Simulation summary

Calculations on cubic WNb (Pm-3m) (at a pressure of 8 GPa) with DFT (PBEsol) yield a density of states within about 0.2 eV of the Fermi level of 0.532 states/eV per atom and a mean Fermi velocity of 8.901 10⁵ m/s.
Calculations on rhombohedral InBN2 (R3m) with PET-OMat-S (machine-learned potential) yield a lowest optical phonon at the zone centre (negative if imaginary) of 160.5 cm⁻¹.
With DFT (PBE), we obtain for hexagonal Hg2GaBC2 (P-6m2) a density of states within about 0.2 eV of the Fermi level of 0.429 states/eV per atom.
Calculations on an atomically thin sheet of ordered In0.5Ga0.5Se with DFT (PBEsol) yield a mean electron mass of 0.16 electron masses.
Calculations on an atomically thin sheet of VReS4 (in-plane ε_xx = ε_yy = +1%) with hybrid DFT (HSE06) yield a calculated smallest direct gap of 1.781 eV.
Calculations on tetragonal Ta4AsBr (P4mm) with vdW-DF-cx yield a calculated band gap of 0.00 eV.
Calculations on rhombohedral Sc5Al2N7 (R-3m) (uniaxial [11-20] strain of +4.5%) with DFT (PBE) yield a lattice constant c of 52.84 Å, a density of 4.092 g/cm³, a mean distance to the nearest neighbour of 2.135 Å, a shortest distance from Al to its first shell of neighbours of 2.046 Å, a longest distance from Al to its first shell of neighbours of 2.208 Å and a mean transverse strain of -0.829 %.
With r2SCAN+rVV10, we obtain for hexagonal ZrSiC2 (P63mc) a calculated smallest direct gap of 1.137 eV.
Calculations on orthorhombic ordered Hg0.5Cd0.5Se0.5Te0.5 (P2221) with DFT (PBEsol) yield an energy relative to the Pmm2 order of -0.571 meV/atom.
With MACE-MPA-0 (machine-learned potential), we obtain for chalcopyrite CuGaSe2 ((001)-plane biaxial strain: +3%) a volume of 23.2 Å³ per atom. Measurements on unstrained CuGaSe2 (I-42d) find a volume of 21.76 Å³/atom (293 K, diffraction).
With DFT (PBEsol), we obtain for rhombohedral ZnSnO3 (R32) an energy of formation of -1.61 eV per atom.
Calculations on cubic MnCr2O4 (F-43m) ((001)-plane biaxial strain: +2%) with DFT (PBEsol) yield a net moment of 0.86 μB per atom. In the lab, unstrained MnCr2O4 (spinel, Fd-3m) shows a saturation moment per atom of 0.171 μB (net moment below Curie temperature, conical spiral structure).
Calculations on ScYN2 (P4/mmm) with WC yield a bulk modulus of 179 GPa.
Calculations on trigonal Co2NiSi6 (P-3m1) ((0001)-plane biaxial strain: -1.5%) with DFT (PBEsol) yield a lattice constant a of 3.702 Å, a lattice constant c of 9.348 Å, a density of 5.164 g/cm³, a mean distance to the nearest neighbour of 2.275 Å, a shortest distance from Ni to its first shell of neighbours of 2.295 Å and a longest distance from Ni to its first shell of neighbours of 2.363 Å.
With rev-vdW-DF2, we obtain for rhombohedral ZnAl2P2I2 (R3m) (at a pressure of 4 GPa) a density of states within about 0.4 eV of the Fermi level of 0.355 states/eV per atom.
With rSCAN, we obtain for cubic HgI (Fm-3m) (remark: doubtful: it includes the strain energy of another functional's geometry) an energy of formation of -0.21 eV per atom. Experimentally, Hg2I2 (I4/mmm) has a formation enthalpy of -28.91 kcal/mol, or -0.3134 eV/atom (298 K).
With LDA (VWN), we obtain for BaYMn2O5 (P4/mmm) (remark: not the ground state) a net moment of 0.82 μB per atom. As measured, BaYMn2O5 (P4/nmm) has a saturation moment per atom of 0.1056 μB (powder, magnetization).
Calculations on rhombohedral CuAlC2O6 (R-3) ((0001)-plane biaxial strain: -0.75%) with HSE03 yield a calculated smallest direct gap of 3.163 eV.
Calculations on monoclinic V11CrB8 (P2/m) with DFT (PBE) yield a largest spin moment on one atom of 0.000 μB.
Calculations on monoclinic ordered In0.5Ga1.5O3 (Cm) (uniaxial [100] strain of -3%) with vdW-DF2 yield a mean electron mass of 0.16 electron masses.
Calculations on monoclinic Sr4ScNbO8 (C2/m) with DFT (PBE) yield a calculated smallest direct gap of 2.404 eV.
Calculations on WMoO6 (P21) (-1% biaxial strain in the (001) plane) with DFT (r2SCAN) yield a volume of 13.9 Å³ per atom.
With rev-vdW-DF2, we obtain for SnMgSe2 (P4mm) (at 4 GPa) (remark: doubtful) a density of states within about 0.4 eV of the Fermi level of 0.180 states/eV per atom.
Calculations on InAlGa2N3P (Pm) (-3% biaxial strain in the (001) plane, other dimensions held) with DFT (r2SCAN) yield a mean distance to the nearest neighbour of 1.978 Å, a shortest distance from In to its first shell of neighbours of 2.083 Å and a longest distance from In to its first shell of neighbours of 2.357 Å.
Calculations on trigonal MnCd4S5 (P3m1) with DFT (PBE) yield a largest spin moment on one atom of 4.176 μB and a hole mass (harmonic mean over directions) of 0.415 m_e.
With DFT (PBE), we obtain for HfNb2MoN4 (Cm) (-0.75% uniaxial strain along [001]) a calculated band gap of 0.00 eV.
Calculations on BaHfNi4Al6 (P6/mmm) with DFT (PBEsol) yield a volume of 15.9 Å³ per atom.
With SevenNet-0+D3(BJ) (machine-learned potential), we obtain for rhombohedral In4GaAl2P7 (R3m) (uniaxial [11-20] strain of -1.5%) a volume of 23.0 Å³ per atom.
With DFT (PBE), we obtain for trigonal Sn2Pb4C3Ge3 (P3m1) a density of states within about 0.4 eV of the Fermi level of 0.327 states/eV per atom.
With DFT (PBEsol), we obtain for hexagonal ordered LaRu3Si0.5Ge1.5 (P-6m2) ((0001)-plane biaxial strain: -1.2%) a strain normal to the (0001) plane of 0.971 %.
With DFT (PBE), we obtain for AuAg3 (Cmmm) (remark: without LO-TO splitting) a top optical phonon of 156 cm⁻¹.
With DFT (PBEsol), we obtain for In2Ga2P3Sb (Cmm2) (Ima2 order) an energy of formation of -0.18 eV per atom.